Crystal & Symmetry & System & Functional & Remark & Result & lab value \\
\hline
zirconium tungsten carbide Zr$_{4}$WC$_{5}$ & R$\bar{3}$m & +2% (0001) biaxial strain, out-of-plane dimension fixed & r2SCAN & - & D(E) averaged from about 0.2 eV below to about 0.2 eV above E$_{F}$ 0.216 states/eV per atom; E(ε) − E(0) 17.97 meV/atom; mean in-plane stress σ$_{∥}$ (positive = tensile) 11.28 GPa & - \\
Cu2AuIn2 & P3m1 & +2% biaxial strain in the (10-10) plane, other dimensions held & PBEsol & - & D(E) averaged from about 0.2 eV below to about 0.2 eV above E$_{F}$ 0.261 states/eV per atom; E(ε) − E(0) 9.926 meV/atom; mean in-plane stress σ$_{∥}$ (positive = tensile) 4.285 GPa & - \\
rutile-type tungsten dioxide & - & under biaxial strain of -0.8% in the (001) plane & PBEsol & - & D(E) averaged from about 0.2 eV below to about 0.2 eV above E$_{F}$ 0.294 states/eV per atom; E(ε) − E(0) 3.244 meV/atom; mean in-plane stress σ$_{∥}$ (positive = tensile) -5.593 GPa & - \\
TaPtS4 & P2/m & - & r2SCAN & - & D(E) averaged from about 0.2 eV below to about 0.2 eV above E$_{F}$ 0.569 states/eV per atom & - \\
In2PSb & R3m & - & PBE & doubtful & D(E) averaged from about 0.2 eV below to about 0.2 eV above E$_{F}$ 0.059 states/eV per atom & - \\
LiFeS2 & P-3m1 & +3.6% shear strain between [0001] and [1-100] & LDA & - & D(E) averaged from about 0.2 eV below to about 0.2 eV above E$_{F}$ 0.887 states/eV per atom; ⟨v$_{F}$⟩ 1.422 10⁵ m/s; spin polarization near the Fermi level -77.54 %; maximum site-projected spin moment 0.851 Bohr magnetons; E(ε) − E(0) 2.601 meV/atom; shear component of the stress tensor 1.710 GPa & - \\
Mn3ZnN & Pm-3m & - & SCAN & not the ground state & D(E) averaged from about 0.2 eV below to about 0.2 eV above E$_{F}$ 0.354 states/eV per atom; spin polarization near the Fermi level -52.19 %; maximum site-projected spin moment 3.424 Bohr magnetons & ordered moment 0.617 μB (cubic, for Mn, 4.2 K, Mn I site) \\
Pt2Ni2GeSi3 & Pm & +1.6% biaxial strain in the (100) plane & PBE & - & D(E) averaged from about 0.2 eV below to about 0.2 eV above E$_{F}$ 0.375 states/eV per atom; mean in-plane stress σ$_{∥}$ (positive = tensile) 3.342 GPa & - \\
Si$_{3}$GeSn$_{2}$ & Cm & - & LDA & - & D(E) averaged from about 0.2 eV below to about 0.2 eV above E$_{F}$ 0.067 states/eV per atom & - \\
Th-Cu compound Th$_{2}$Cu & I4/mcm & - & PBEsol & - & D(E) averaged from about 0.2 eV below to about 0.2 eV above E$_{F}$ 1.113 states/eV per atom; G$_{VRH}$ 33.67 GPa; modulus of elasticity (Hill average) 88.90 GPa; elastic modulus C$_{11}$ 132.2 GPa; elastic modulus C$_{12}$ 66.96 GPa; elastic modulus C$_{13}$ 57.57 GPa & - \\
zirconium vanadium carbide ZrVC$_{2}$ & C2/m & +1.6% [100] uniaxial strain & r2SCAN & - & D(E) averaged from about 0.2 eV below to about 0.2 eV above E$_{F}$ 0.426 states/eV per atom; E(ε) − E(0) 2.978 meV/atom; axial stress under uniaxial loading (tensile positive) 5.340 GPa & - \\
platinum nickel germanide PtNiGe$_{2}$ & P2$_{1}$/m & - & WC & - & D(E) averaged from about 0.2 eV below to about 0.2 eV above E$_{F}$ 0.383 states/eV per atom & - \\
delta-niobium nitride & - & - & PBEsol & - & D(E) averaged from about 0.2 eV below to about 0.2 eV above E$_{F}$ 0.433 states/eV per atom; ⟨v$_{F}$⟩ 9.002 10⁵ m/s; G$_{VRH}$ 136.9 GPa; modulus of elasticity (Hill average) 361.8 GPa; elastic modulus C$_{11}$ 716.2 GPa; elastic modulus C$_{12}$ 146.4 GPa & shear modulus 165 GPa (Voigt average of elastic constants measured by neutron scattering), Young's modulus 360 GPa (cubic, 298 K), C11 608 GPa (295 K, neutron scattering), C12 134 GPa (295 K, neutron scattering) \\
Mn-Ru-Co-Pb compound MnRuCo$_{2}$Pb$_{2}$ & P$\bar{3}$m1 & +1.5% [1$\bar{1}$00] uniaxial strain & PBE & - & D(E) averaged from about 0.2 eV below to about 0.2 eV above E$_{F}$ 0.595 states/eV per atom; spin polarization near the Fermi level 13.19 %; maximum site-projected spin moment 3.493 Bohr magnetons; E(ε) − E(0) 1.314 meV/atom; axial stress under uniaxial loading (tensile positive) 1.806 GPa & - \\
niobium gallium carbide MAX phase & P6$_{3}$/mmc & - & PBE & - & D(E) averaged from about 0.2 eV below to about 0.2 eV above E$_{F}$ 0.436 states/eV per atom & - \\
Pd$_{3}$NiGeSi$_{3}$ & Pm & - & revTPSS & - & D(E) averaged from about 0.2 eV below to about 0.2 eV above E$_{F}$ 0.288 states/eV per atom & - \\
L12 ZrIr$_{3}$ & - & - & PW91 & - & D(E) averaged from about 0.2 eV below to about 0.2 eV above E$_{F}$ 0.709 states/eV per atom; ⟨v$_{F}$⟩ 5.019 10⁵ m/s & - \\
manganese nickel copper antimonide Mn$_{2}$NiCuSb$_{2}$ & R3m & - & PBE & - & D(E) averaged from about 0.2 eV below to about 0.2 eV above E$_{F}$ 0.331 states/eV per atom; spin polarization near the Fermi level 12.25 %; maximum site-projected spin moment 3.871 Bohr magnetons & - \\
Co-In-Ga compound Co$_{4}$InGa & P$\bar{6}$m2 & - & LDA & - & D(E) averaged from about 0.2 eV below to about 0.2 eV above E$_{F}$ 1.717 states/eV per atom; spin polarization near the Fermi level -60.24 %; maximum site-projected spin moment 1.177 Bohr magnetons & - \\
InNiAu2Sn2 & Immm & - & PBE & - & D(E) averaged from about 0.2 eV below to about 0.2 eV above E$_{F}$ 0.484 states/eV per atom & - \\
Pt-Ni compound PtNi & R$\bar{3}$m & - & PBE & - & D(E) averaged from about 0.2 eV below to about 0.2 eV above E$_{F}$ 1.481 states/eV per atom; ⟨v$_{F}$⟩ 3.237 10⁵ m/s; spin polarization near the Fermi level -66.61 %; maximum site-projected spin moment 0.794 Bohr magnetons & Ni0.5Pt0.5 (alloy, Fm-3m): ordered moment 0.28 μB (for Ni, magnetic diffuse neutron scattering) \\
zirconium tin telluride ZrSnTe$_{4}$ & - & atomically thin sheet, isotropic in-plane strain of -0.8% & PBE & - & D(E) averaged from about 0.2 eV below to about 0.2 eV above E$_{F}$ 0.338 states/eV per atom; E(ε) − E(0) 1.041 meV/atom; average in-plane stress (tensile positive) -0.446 N/m & - \\
HfZrN & Cmmm & -1% uniaxial strain along [010] & vdW-DF-cx & - & D(E) averaged from about 0.2 eV below to about 0.2 eV above E$_{F}$ 0.466 states/eV per atom; E(ε) − E(0) 1.543 meV/atom; axial stress under uniaxial loading (tensile positive) -3.184 GPa & - \\
Nb-Mo compound NbMo$_{2}$ & Fmmm & - & PBE & - & D(E) averaged from about 0.2 eV below to about 0.2 eV above E$_{F}$ 0.538 states/eV per atom; ⟨v$_{F}$⟩ 7.769 10⁵ m/s & - \\